| formula | symmetry | case | experimental value | method | remark | result |
|---|---|---|---|---|---|---|
| SrMg<sub>2</sub>As<sub>2</sub> | P-3m1 | In substituting for Mg, 25% In-doped, at a (0001) biaxial strain of -3% (ordered structure's axes) | - | PBE | - | a-axis lattice constant 4.311 Å; unit cell dimension c 7.945 Å; average distance from the impurity site to the 4 nearest atoms 2.843 Å; volume change per atom 4.938 % |
| Au<sub>2</sub>Ag<sub>5</sub>PdIn<sub>2</sub> | Pm | - | - | LAK | - | DOS within ~0.4 eV of E<sub>F</sub> 0.279 states/eV per atom |
| WReSe<sub>4</sub> | Cm | - | - | optB88-vdW | doubtful: it includes the strain energy of another functional's geometry | enthalpy of formation -0.30 eV per atom |
| VBr3 | R-3 | - | - | optB88-vdW | - | total magnetic moment per atom 0.50 μB per atom |
| ZnHfO<sub>3</sub> | R3c | - | - | HSE06@PBE | - | computed smallest direct gap 5.440 eV |
| Ga<sub>4</sub>Al<sub>2</sub>P<sub>3</sub>N<sub>3</sub> | Pm | - | - | PBEsol | - | computed electronic band gap 0.00 eV |
| Mg<sub>2</sub>CdZnO<sub>4</sub> | P4/mmm | neutral missing O atom (next to 2 Cd and 4 Mg), relative to the pure elements, supercell of 32 atoms | - | r2SCAN+rVV10 | - | formation enthalpy 4.59 eV |
| K<sub>2</sub>MoCl<sub>6</sub>(111) surface | Fm-3m | 16.8 Å thick | - | revPBE | - | work function Φ 5.02 eV |
| Sr<sub>4</sub>MgZnN<sub>4</sub> | Cmmm | neutral missing Sr atom (site 2 of 2), cell size N<sub>atoms</sub> = 30 | - | PBEsol | doubtful: the moment doesn't fit the electron count, so bands are partly filled on this k-mesh | total spin moment m<sub>s</sub> of the cell 1.122 μ_B; maximum site-projected spin moment 0.166 μ_B |
| Si<sub>5</sub>Ge<sub>3</sub> | P-43m | In substituting for Si (next to 4 Si), x_In = 20% | - | PBEsol0 | - | computed max. energy gap near E<sub>F</sub> 0.245 eV; computed gap between the highest occupied and lowest unoccupied levels 0.000 eV |
| TiNbO<sub>4</sub>(010) surface | Cmmm | 13.6 Å thick | - | vdW-DF-C09 | - | DOS within ~0.2 eV of E<sub>F</sub> 0.564 states/eV per atom |
| Zr<sub>4</sub>Co<sub>2</sub>FeNiIn<sub>2</sub> | Amm2 | - | - | PBEsol | - | mean bond length at the Fe site for 9-fold coordination 2.672 Å |
| HfZrWMo<sub>3</sub> | R3m | neutral Mo on the Hf site, cell size N<sub>atoms</sub> = 24 | - | PBEsol | - | mean radial displacement of the defect's first coordination shell (positive outward) -0.014 Å; largest atomic shift in the host crystal 0.020 Å |
| PbO | P4/nmm | sheet, 4 layers | - | HSE06@PBE | - | CBM depth below vacuum 2.58 eV |
| MoS<sub>2</sub> | - | neutral S on the Mo site in a sheet, cell size N<sub>atoms</sub> = 36 | - | HSE06@PBE | - | CBM depth below vacuum 4.78 eV |
| monoclinic NiTi(010) surface | - | 11.9 Å thick | - | PBE | - | work function Φ 4.26 eV |
| InAl<sub>2</sub>GaAs<sub>3</sub>Sb(010) surface | Cm | 4.2 Å thick | - | r2SCAN | - | average distance from each atom to its closest neighbor 2.451 Å; film thickness (nucleus to nucleus) 2.807 Å; shortest interatomic distance d<sub>min</sub> 2.388 Å |
| rock-salt HfC(001) surface | - | 11.6 Å thick | HfC (phase not stated): mean surface energy 2.13 J/m² (1723 K, multiphase equilibrium) | PBEsol | doubtful: it includes the strain energy of another functional's geometry | surface energy per unit area 2.00 J/m^2 |
| Pb<sub>4</sub>S<sub>2</sub>SeTe | C2/m | - | - | PBEsol | - | enthalpy of formation -0.49 eV per atom |
| wurtzite ZnO(10-10) surface | - | 11.2 Å thick | ionisation energy 7.82 eV ((10-10) face) | PBEsol | - | E<sub>vac</sub> − E<sub>VBM</sub> 5.85 eV |
| Co<sub>3</sub>PtGeSi<sub>3</sub> | R3 | neutral Co on the Pt site, relative to the pure elements, supercell of 32 atoms | - | PBE | - | formation enthalpy -0.68 eV |
| MnBi | P6<sub>3</sub>/mmc | Sb substituting for Bi, x_Sb = 25% | - | revPBE | doubtful | DOS within ~0.4 eV of E<sub>F</sub> 0.499 states/eV per atom; spin polarization near the Fermi level -2.64 % |
| Ti<sub>4</sub>CN<sub>3</sub>(110) surface | P4/mmm | 8.5 Å thick | - | PBE | - | work function Φ 3.15 eV |
| GaAlP<sub>2</sub> | R3m | Ge substituting for Al, 1 out of 7 | - | PBEsol+D3 | doubtful: it includes the strain energy of another functional's geometry | substitutional energy 1.02 eV |